Computed values

formula & space group & system & experiment & theory & remark & result \\
\hline
AgAuCu$_{2}$In$_{4}$Ni$_{2}$ & No. 8 & - & - & PET-OMat-S (machine-learned potential) & - & polycrystalline transverse sound velocity 1.709 km s⁻¹; Debye temperature (elastic) 218.3 K \\
Rh7Ga & Fm-3m & - & - & HSE & - & cell volume per atom 13.5 Å³/atom \\
AuSbSn & No. 156 & pressure: 1.5 GPa & - & PET-MAD-S 1.6 (machine-learned potential) & doubtful: it relaxed to a cell whose proportions differ from the given one's by over 8% & lowest optical-branch frequency at the BZ center (negative for an imaginary mode) 78.70 cm^-1 \\
SnGe4 & R3m & at 1.5 GPa & - & CHGNet 0.3.0 (machine-learned potential) & doubtful: it relaxed to a cell whose proportions differ from the given one's by over 8%; without LO-TO splitting & highest optical phonon frequency at Γ 198 cm^-1 \\
AsCl$_{2}$IZn$_{3}$ & No. 6 & - & - & GGA-PBEsol & without LO-TO splitting & highest optical phonon frequency at Γ 290 cm^-1 \\
Bi$_{2}$CeLi$_{3}$ & No. 164 & (10$\bar{1}$0) plane strained biaxially by +1.5% & - & TASK & - & net magnetic moment μ 0.17 Bohr magnetons per atom \\
BaMg2Cu2 & I4/mmm & +1.5% uniaxial strain along [001], other dimensions held & - & SG4 & without LO-TO splitting & highest optical phonon frequency at Γ 249 cm^-1 \\
diindium pentatelluride (In$_{2}$Te$_{5}$) & No. 87 & - & - & GGA-PBEsol & - & calculated energy band gap 0.75 eV \\
aluminium antimonide (AlSb) & No. 136 & - & AlSb (F-43m): formation enthalpy = -50.4 kJ/mol (298 K, tabulated standard enthalpy) & r2SCAN+D3(BJ) & doubtful: it includes the strain energy of another functional's geometry & E$_{f}$ -0.15 eV per atom \\
nickel orthogermanate (Ni$_{2}$GeO$_{4}$) & No. 227 & - & - & HSE & - & lowest optical-branch frequency at the BZ center (negative for an imaginary mode) 167.1 cm^-1 \\
CsRbH2I4 & I422 & - & - & DFT-LDA & - & direction-averaged hole mass m$_{h}$ (harmonic mean) 0.700 m₀; Hill-averaged shear modulus G$_{H}$ 5.18 GPa; VRH Young's modulus 13.76 GPa; second-order elastic constant C$_{11}$ 23.18 GPa; second-order elastic constant C$_{12}$ 13.47 GPa \\
gallium(I) chloride (GaCl) & No. 63 & uniaxial [001] strain of +1.6% & - & rVV10 & - & lowest optical-branch frequency at the BZ center (negative for an imaginary mode) 51.32 cm^-1 \\